How well do first-principles methods describe β-Ti3Au (Pm-3n)?

### Superconducting temperature
| source | value | notes |
|---|---|---|
| anisotropic Eliashberg theory in PBEsol | 0.3 K | calculated |
| isotropic Eliashberg theory in PBEsol | 0.3 K | calculated |
| lab | 1 K | A15, highest reported at stoichiometric composition |

### Lattice constant a
| source | value | notes |
|---|---|---|
| DFT-LDA | 4.989 Å | calculated |
| PBE0 | 5.094 Å | calculated |
| HSE | 5.086 Å | calculated |
| rev-vdW-DF2 | 5.068 Å | calculated |
| HSE06+D3 | 4.988 Å | calculated |
| vdW-DF3-opt2 | 5.063 Å | calculated |
| GGA-PBE | 5.108 Å | calculated |
| optB86b-vdW | 5.066 Å | calculated |
| PBE+D3 | 5.031 Å | calculated |
| r²SCAN | 5.087 Å | calculated |
| GGA-PBEsol | 5.04 Å | calculated |
| AM05 | 5.036 Å | calculated |
| LAK | 5.143 Å | calculated |
| OFR2 | 5.056 Å | calculated |
| lab | 5.095 Å | A15 |
| lab | 5.089 Å | A15 |
| lab | 5.094 Å | A15 |

### Volume
| source | value | notes |
|---|---|---|
| PBE+D3 | 15.92 Å³/atom | calculated |
| EAM (force field) | 18.4 Å³/atom | calculated |
| r2SCAN-L | 16.56 Å³/atom | calculated |
| vdW-DF-cx | 16.06 Å³/atom | calculated |
| GGA-PBEsol | 16.01 Å³/atom | calculated |
| GGA-PBE | 16.66 Å³/atom | calculated |
| RPBE | 17.11 Å³/atom | calculated |
| r²SCAN | 16.46 Å³/atom | calculated |
| PET-OMAD-S (machine-learned potential) | 15.99 Å³/atom | calculated |
| DFT-LDA | 15.56 Å³/atom | calculated |
| revTPSS | 16.16 Å³/atom | calculated |
| r2SCAN+SOC | 16.36 Å³/atom | calculated |
| HSE | 16.36 Å³/atom | calculated |
| PBE0 | 16.53 Å³/atom | calculated |
| lab | 16.54 Å³/atom | diffraction |